| Compound | Space group | Functional | Remark | Result | experiment |
|---|---|---|---|---|---|
| Ga2U | P6/mmm | PET-OMat-S (machine-learned potential) | doubtful: the cell's symmetry or starting geometry may have kept it from a lower structure | formation energy -0.2 eV/atom | formation enthalpy -121.2 kJ/mol (298.15 K, liquid gallium solution calorimetry) |
| Nb15Co | Cmmm | r2SCAN | - | volume 17 Å³/atom | - |
| RhPtCuAl3 | Pmm2 | PET-OMat-S (machine-learned potential) | without LO-TO splitting | highest zone-center phonon frequency 383 cm-1 | - |
| BiF6NS2 | Cmmm | evGW0@r²SCAN | - | computed band gap 5.6 eV | - |
| CuNaSe3Zr | Cmcm | HSE06 | - | computed smallest direct gap 1.002 eV | CuNaSe3Zr (Pnma): optical gap 1.0 eV (at an unstated temperature, by diffuse reflectance, on a powder) |
| Hf3N8Sc5 | R-3m | r2SCAN | - | volume 11 Å³/atom | - |
| aluminum antimonate | Cmcm | r2SCAN | - | volume 12 Å³/atom | - |
| MgTiAu4 | Cmmm | HSE06 | - | bulk modulus 141 GPa | - |